* LuAuIn in P-62m, No. 189: r2SCAN bulk modulus 99 GPa
* Cs2AlF5 in P4/mmm: r2SCAN formation enthalpy -3.51 eV per atom
* layered perovskite KLaTiO4: r2SCAN ρ 4.85 g/cm3, energy above the lowest-energy combination of other phases -23 meV atom⁻¹, cohesive energy 6.24 eV per atom
* K2AgCuO4 in Pmmm: r2SCAN+rVV10 bulk modulus 63 GPa
* Cs2PbBiAs in C2/m: r2SCAN magnetization M 0.00 μB per atom
* pyroxmangite (MnSiO3) in P-1: r2SCAN+U modulus of rigidity (G) 47 GPa, Young's modulus (Y) 122 GPa
* KAgO in I4/mmm, No. 139: r2SCANh V/N 21.9 Å3/atom [experiment: volume 22.40 Å³/atom (diffraction)]
* BaCrAs in P4/nmm: r2SCAN+rVV10 V/N 25.5 Å3/atom
* CrF4 (chromium tetrafluoride) in I41md, No. 109: r2SCAN ρ 3.56 g/cm3, energy above the lowest-energy combination of other phases -3 meV atom⁻¹, cohesive energy 4.09 eV per atom [experiment: CrF4 (amorphous): density 2.89 g/cm³]
* CuFe2O2F4 in P21/c, No. 14: r2SCAN+rVV10 maximum altermagnetic spin splitting 0.25 eV, average altermagnetic spin splitting 0.036 eV, E(lowest non-altermagnetic order) − E(lowest altermagnetic order) 15.6 meV per magnetic atom
* Mg3TeSeS in Cc, No. 9: r2SCAN V/N 27.2 Å3/atom
* LaIrPtBeSi in P4/nmm: PBE V/N 17.2 Å3/atom
* La2RuI2 in P-3m1, No. 164: PBE magnetization M 0.00 μB per atom
* LiCo3Ge2O8 in C2/c, No. 15: r2SCAN+U ρ 5.44 g/cm3, energy above the lowest-energy combination of other phases 49 meV atom⁻¹
* NiPt(BO3)2 in R-3, No. 148: PBE largest local moment 1.58 Bohr magnetons, Js 0.00 T, energy by which FM order is favored over the best competing order -1 meV per magnetic atom
* Li2BeSiO4 (lithium beryllium silicate) in I-4, No. 82: derived from r2SCAN and from AFQMC on cohesion (with the RPA's size correction) cohesive energy per unit volume (AFQMC) 0.650 eV/Å³
* K2Ni3S4 in Fmmm, No. 69: r2SCAN+rVV10 V/N 20.2 Å3/atom [experiment: K2Ni3S4 (Fddd): volume 20.80 Å³/atom (diffraction)]
* KSbS2 in C2/c, No. 15: r2SCAN ρ 3.12 g/cm3 [experiment: density 3.19 g/cm³ (direct density measurement)]
* NaLuO2 in P63/mmc, No. 194: HSE06 theoretical electronic band gap 5.25 eV
* BaMg3Te4 in I-42m, No. 121: r2SCAN+rVV10 ρ 4.45 g/cm3, energy above the lowest-energy combination of other phases 106 meV atom⁻¹, cohesive energy 3.41 eV per atom
* MgAlV3N5 in P3m1: r2SCAN magnetization M 0.05 μB per atom
* Na3LiMn2O6 in C2/m: r2SCAN+U V/N 9.7 Å3/atom
* Ti2CuP in P21/m, No. 11: r2SCAN V/N 14.2 Å3/atom
* Y2ScB6 in P6/mmm: PBE formation enthalpy -0.64 eV per atom